First-principles data

Calculations on tetragonal FeSb2 in I4/mcm with PBEsol yield a unit cell dimension a of 6.280 angstrom and a unit-cell parameter c of 5.664 angstrom.

Calculations on an isolated sheet of Ga2TeSe with vdW-DF2 (remark: doubtful) yield a conduction band minimum below the vacuum level of 3.69 eV.

Calculations on an isolated sheet of monoclinic TiSnS4 in Cm (2L) with PBE+D3(BJ) (remark: doubtful) yield an E_vac − EF of 6.29 eV.

With PBE0, we obtain for orthorhombic ZnGeCSe in I212121 a calculated largest Eg near the Fermi energy of 1.339 eV and a calculated energy of the lowest unoccupied state relative to the highest occupied state of 1.339 eV.

With LDA, we obtain for tetragonal Ti2N in I41/amd an enthalpy of formation of -1.63 eV per atom. Experiment gives Ti2N (P42/mnm) a formation enthalpy of -397.4 kJ/mol (handbook value quoted as experimental).

With LDA, we obtain for a β-Ge3N4(0001) slab in P63/m (6.2 Å thick layer) a conduction band minimum below the vacuum level of 5.49 eV.

With PBE+D3, we obtain for Si2CO6 in C222 a calculated bandgap of 6.06 eV.

With AM05, we obtain for Ni2AlAs in Pmn21 a density of states at the Fermi energy of 0.351 states/eV per atom.